{"compound": "trigonal Ca3S2Se", "space_group": "P-3m1, No. 164", "method": "r2SCAN", "cell volume per atom [Å³ per atom]": 24.1}
{"compound": "tetragonal Al2CuO4", "space_group": "I4_1/amd, No. 141", "experiment": "Al2CuO4 (Fd-3m): volume 9.33 Å³/atom (diffraction)", "method": "r2SCAN", "cell volume per atom [Å³ per atom]": 9.3}
{"compound": "RbCl", "space_group": "Pm-3m", "experiment": "RbCl (Fm-3m): volume 35.63 Å³/atom (diffraction)", "method": "r2SCAN0", "cell volume per atom [Å³ per atom]": 30.1}
{"compound": "Cs2CrMoCl6", "space_group": "P-1", "method": "r2SCAN+U", "cell volume per atom [Å³ per atom]": 30.4}